First-principles data

According to DFT (LDA), In$_2$Al$_2$PAs$_3$ (#160) has a mean atomic volume of 24.2 Å^3/atom.

According to DFT (PBE), ordered FeGa$_{1.5}$Al$_{1.5}$ (#10) (+1% (001) biaxial strain) has a mean atomic volume of 16.2 Å^3/atom.

At the DFT (PBE) level, Pb$_2$GaVO$_6$ (#123) shows a mean atomic volume of 12.1 Å^3/atom.

According to DFT (PBE), TaCrN$_2$ (#174) has a mean atomic volume of 10.4 Å^3/atom.

Experimentally, BiVO4 (Pbcn) has a volume of 13.44 Å³/atom (diffraction). At the DFT (PBE) level, tetragonal scheelite BiVO$_4$ (initial symmetry I41/a) shows a mean atomic volume of 13.1 Å^3/atom.

Experimentally, unstrained TaN (P-6m2) has a volume of 10.78 Å³/atom (diffraction). According to DFT (PBE), θ-TaN (-0.5% (0001) biaxial strain) has a mean atomic volume of 10.8 Å^3/atom.

According to SevenNet-0 (machine-learned potential), LiAuCu (#74) has a mean atomic volume of 16.7 Å^3/atom.

In the lab, RbAu3Se2 (P-3m1) shows a volume of 28.17 Å³/atom (diffraction). At the DFT (PBE) level, RbAu$_3$Se$_2$ (#164) shows a mean atomic volume of 32.1 Å^3/atom.

At the rev-vdW-DF2 level, ScBN$_2$ (#8) (under 12 GPa) shows a mean atomic volume of 9.1 Å^3/atom.

At the PET-MAD-S 1.6 (machine-learned potential) level, InGaAlSb$_3$ (#156) shows a mean atomic volume of 31.1 Å^3/atom.

In the lab, SrRuO3 (Pnma) shows a volume of 12.08 Å³/atom (diffraction). According to SevenNet-l3i5 (machine-learned potential), SrRuO$_3$ (#62) has a mean atomic volume of 12.6 Å^3/atom.

According to DFT (PBEsol), NbWCN (#25) has a mean atomic volume of 10.5 Å^3/atom.

According to PET-OMat-S (machine-learned potential), Mo4RuCo (R-3m) has a mean atomic volume of 16.4 Å^3/atom.

Experiment gives unstrained GeO2 (P3221) a volume of 13.53 Å³/atom (diffraction). At the rigid-ion Morse (force field) level, alpha-quartz GeO$_2$ (+1% (0001) biaxial strain) shows a mean atomic volume of 17.0 Å^3/atom.

At the PBE+D3(BJ) level, ordered AlTe$_{0.5}$Se$_{0.5}$ (#160) shows a mean atomic volume of 27.4 Å^3/atom.

According to DFT (r2SCAN), Ca3Sn2O7 (Cmcm) has a mean atomic volume of 13.2 Å^3/atom.

According to SevenNet-l3i5 (machine-learned potential), HfSn$_3$O$_8$ (#21) has a mean atomic volume of 14.2 Å^3/atom.

When PtS2 (P-3m1) is measured, the volume is 18.26 Å³/atom (diffraction). At the PBE+D3(BJ) level, PtS$_2$ (#164) shows a mean atomic volume of 17.3 Å^3/atom.

According to DFT (r2SCAN), B$_3$AlP$_2$Sb$_2$ (#38) has a mean atomic volume of 16.9 Å^3/atom.

According to DFT (PBE), K$_2$WCl$_6$ (#225) (-1% (001) biaxial strain) has a mean atomic volume of 27.4 Å^3/atom.

At the revPBE level, NiPt$_2$ (#225) shows a mean atomic volume of 16.2 Å^3/atom.

At the DFT (PBEsol) level, Hf$_2$ZrTiSi$_4$ (#6) (+3% (001) biaxial strain) shows a mean atomic volume of 16.9 Å^3/atom.

According to DFT (r2SCAN), Pd$_3$HgC (#221) has a mean atomic volume of 14.6 Å^3/atom.

In the lab, TiSi2 (Fddd) shows a volume of 14.14 Å³/atom (diffraction). At the DFT (r2SCAN) level, C49-TiSi$_2$ shows a mean atomic volume of 14.2 Å^3/atom.

At the PET-OMAD-S (machine-learned potential) level, Zn3Sb2 (Pn-3m) shows a mean atomic volume of 24.5 Å^3/atom.

When unstrained SiC (8-layer polytype, P63mc) is measured, the volume is 10.34 Å³/atom (diffraction). According to GFN1-xTB (tight binding), 8H-SiC (+1.5% (0001) biaxial strain) has a mean atomic volume of 11.6 Å^3/atom.

When BN (F-43m) at ambient pressure is measured, the volume is 5.91 Å³/atom (diffraction). At the DFT (r2SCAN) level, c-BN (under 3 GPa) shows a mean atomic volume of 5.8 Å^3/atom.

According to DFT (LDA), La$_2$ZnZrO$_6$ (#148) has a mean atomic volume of 12.8 Å^3/atom.

At the MACE-MPA-0 (machine-learned potential) level, Sr$_2$ZrPbO$_6$ (#225) shows a mean atomic volume of 15.2 Å^3/atom.

At the PET-OMAD-S (machine-learned potential) level, ZrPbS (#129) (-3% (001) biaxial strain) shows a mean atomic volume of 20.5 Å^3/atom.

At the GFN1-xTB (tight binding) level, ordered Ga$_{0.5}$Al$_{0.5}$As (#21) shows a mean atomic volume of 22.8 Å^3/atom.

At the SevenNet-l3i5 (machine-learned potential) level, ordered W$_{0.5}$Mo$_{0.5}$O$_3$ (#35) (+0.5% uniaxial deformation along [010]) shows a mean atomic volume of 14.6 Å^3/atom.